Calculated properties

1. strontium rhodium fluoride (SrRhF7) (C2/m, no. 12): DFT (r2SCAN) cell volume per atom 15.4 Å^3/atom
2. CaBeIrO5 (C2/c): DFT (r2SCAN) formation enthalpy -1.93 eV/atom
3. intermetallic TaOs (P4/mmm, no. 123): DFT (PBE) theoretical density 18.96 g/cm³, signed distance to the hull of all other phases (positive above) 21 meV atom⁻¹, atomization energy per atom 8.52 eV/atom, density of states at the Fermi level 0.87 per eV per atom
4. silver tin telluride (Ag2SnTe2) (P2/c, no. 13): r2SCAN+rVV10 net magnetization 0.00 μB per atom
5. BaMgMnGe2 (I-4m2): DFT (r2SCAN) net magnetization 0.00 μB per atom
6. Li2MgSiO4 (lithium magnesium orthosilicate) (P2/m, no. 10): DFT (r2SCAN) cell volume per atom 8.1 Å^3/atom [lab value: Li2MgSiO4 (P21/c): volume 10.51 Å³/atom (diffraction)]
7. intermetallic EuAgBi (P63/mmc, no. 194): DFT (r2SCAN) formation enthalpy -0.68 eV/atom
8. Na4MoO4 (C2/m): DFT (r2SCAN) calculated E_g (direct) 1.30 eV
9. cesium lutetium oxide (CsLuO2) (P3121, no. 152): DFT (r2SCAN) cell volume per atom 22.8 Å^3/atom
10. cristobalite-type BPO4 (I-4): r2SCAN+rVV10 formation enthalpy -2.52 eV/atom
11. Ni2BeB2 (P-3m1): a learned potential, on a structure that the potential relaxed and DFT didn't volume of the MLFF-optimized structure without DFT optimization 8.65 Å^3/atom, MLIP formation energy (MLIP-relaxed structure, no DFT relaxation) 0.088 eV/atom, ML-potential decomposition energy (negative if stable, structure relaxed by the potential and not by DFT) 376 meV atom⁻¹
12. Mn11O16 (P2): r2SCAN+U net magnetization 0.93 μB per atom
13. Rb3Mo2NBr6 (I4/mmm): r2SCAN+U+rVV10 (remark: the magnetic order is undecided) net magnetization 0.50 μB per atom
14. Li10Be2O7 (P-1): DFT (PBE) signed distance to the hull of all other phases (positive above) 15 meV atom⁻¹
15. gadolinium manganese boride (GdMnB4) (Cmmm, no. 65): DFT (r2SCAN) cell volume per atom 9.8 Å^3/atom [lab value: GdMnB4 (Pbam): volume 9.87 Å³/atom (diffraction)]
16. intermetallic KCd2 (P6/mmm, no. 191): DFT (r2SCAN) cell volume per atom 32.9 Å^3/atom